GGA-PBE gives ordered CuInS0.5Se1.5 in #5 a formation energy of -0.5 eV per atom.

GGA-PBE gives ordered Sn0.2Si0.8C in #156 (uniaxial strain ∥ [0001]: +2%) a volume of 12 Å³ per atom.

GGA-PBE gives ordered In0.5Ga0.25Al0.25P in #8 (with the lattice vectors of In2GaAlAs4) a hole mass (harmonic mean over directions) of 0.095 m_e.

r²SCAN gives HgZnSe2 in P3m1 (-1% biaxial strain in the (0001) plane) a strain normal to the (0001) plane of 0.779 %.

In experiments on InTe (Fm-3m), the volume is 29.22 Å³/atom (diffraction). MACE-MPA-0 (machine-learned potential) predicts that InTe (indium(II) telluride) in #58 has a volume of 34 Å³ per atom.

GGA-PBE predicts that Ba2Mn3As4 in I222 has a magnetic moment of 0.1 μB per atom.

MACE-MPA-0 (machine-learned potential) gives TaGeSi in #43 a volume of 15 Å³ per atom.

GGA-PBE predicts that SD-Li2PNO2 has a hole mass (harmonic mean over directions) of 4.949 m_e.

PBE+D3(BJ) predicts that ordered WS0.25Se1.75 in #6 has a volume of 20 Å³ per atom.

SevenNet-0 (machine-learned potential) gives Co2PtNi in #47 a lowest optical phonon at the zone centre (negative if imaginary) of 98.68 cm⁻¹.

GGA-PBEsol gives ReWMoO9 in P2/m (on the lattice of CrWMoO9) a density of states within about 0.4 eV of the Fermi level of 0.122 states/eV per atom.

LDA predicts that cubic perovskite TlGeI3 has a formation energy of -0.7 eV per atom.